Computed values

* SnO2 (space group I41/amd): revPBE0 calculated bandgap 4.3 eV; vs experimental value: SnO2 (tetragonal): band gap 3.6 eV (bulk value)
* cubic K₂SiF₆: PBE0@PBE calculated bandgap 10.6 eV; vs experimental value: optical gap 9.6 eV (powder, 7.3 K, exciton peak in synchrotron VUV luminescence excitation spectrum)
* Sr₃NBi(112̄0) (space group P6₃/mmc), d_slab = 10.9 Å: DFT-r2SCAN calculated bandgap 0.0 eV; vs experimental value: bulk Sr3NBi (Pm-3m): band gap 0.89 eV (powder, diffuse reflectance)
* Ti2N2S (space group Cmc21), (010) surface, 5.9 Å film: DFT-HSE06 calculated bandgap 2.7 eV
* Ag₅IrCa₆(100) (space group Cmmm), d_slab = 7.6 Å: HSEsol calculated bandgap 0.0 eV
* SnMgP₂O₈ (space group C2/m): DFT-HSE06 calculated bandgap 4.9 eV
* Bi₂GaInBa₂ (space group Pm): TASK calculated bandgap 0.6 eV
* Al₄CoSc₂Ge₂(100) (space group I4/mmm), d_slab = 6.0 Å: DFT (LDA) calculated bandgap 0.0 eV
* AuAgIn (space group I4mm), (110) surface, 7.6 Å film: DFT-HSE06 calculated bandgap 0.0 eV
* SnS(001) (space group P4/nmm), d_slab = 17.2 Å: DFT (LDA) calculated bandgap 0.7 eV; vs experimental value: bulk SnS (orthorhombic (GeS-type, Pnma)): band gap 1.16 eV (single crystal, 20 K, x-polarised optical absorption)
* MgAlFe2Ni4C2 (space group I4/mmm): DFT-HSE06 calculated bandgap 0.0 eV
* Co₂VTa₃ (space group Fmm2): HSEsol calculated bandgap 0.0 eV
* Zr2CrZn (space group P4/mmm): DFT-HSE06 calculated bandgap 0.0 eV
* MnPt3Cu (space group Cmcm), (001) surface, 7.7 Å film: r2SCAN+rVV10 (remark: not the ground state) calculated bandgap 0.0 eV
* Zn₃Pt₂Pd₂Mn (space group Pmmm): DFT-HSE06 calculated bandgap 0.0 eV
* GaInIr₂ (space group P4/mmm): HSE12s+SOC calculated bandgap 0.0 eV
* K₃H₂F (space group P3̄m1): vdW-DF3-opt1 calculated bandgap 3.5 eV
* Mg₂SeTe(112̄0) (space group P3m1), d_slab = 11.0 Å: DFT-HSE06 calculated bandgap 3.3 eV
* Mo₂VB₂(101) (space group P4/mbm), d_slab = 5.5 Å: DFT-HSE06 calculated bandgap 0.0 eV
* BiSb2Te4 (space group R-3m): HSE03 calculated bandgap 0.0 eV
* CaRbSb(100) (space group P4/nmm), d_slab = 13.3 Å: DFT-PBEsol calculated bandgap 1.1 eV
* ThK₄O₄(010) (space group C2/m), d_slab = 5.6 Å: DFT-HSE06 calculated bandgap 1.6 eV
* MoSeTe (space group Pnnm): HSEsol calculated bandgap 1.2 eV
* RhInNa₂Se₄ (space group P2/m): DSH calculated bandgap 1.6 eV
* AlRhRuSi(110) (space group F4̄3m), d_slab = 8.3 Å: DFT (LDA) calculated bandgap 0.0 eV
* Na3LiO4 (space group Amm2): DFT-HSE06 calculated bandgap 4.2 eV
* GaCuY₂ (space group Fm3̄m): DFT-PBEsol calculated bandgap 0.0 eV
* ScNaGe₂O₆(001) (space group C2/c), d_slab = 10.7 Å: DFT-HSE06 calculated bandgap 3.4 eV
* PbZnF₆(101̄0) (space group R3̄), d_slab = 7.6 Å: vdW-DF2 calculated bandgap 0.8 eV
* Al₅CuPtCo, (110) slab, t ≈ 8 Å, outermost Al atoms replaced with Ni: DFT-PBEsol calculated bandgap 0.0 eV
* Pd₂B(001) (space group Pnnm), d_slab = 6.2 Å: PBEsol+DMFT calculated bandgap 0.0 eV
* Au2AgZn (space group R-3m), (10-10) surface, 8.4 Å film: DFT-r2SCAN calculated bandgap 0.0 eV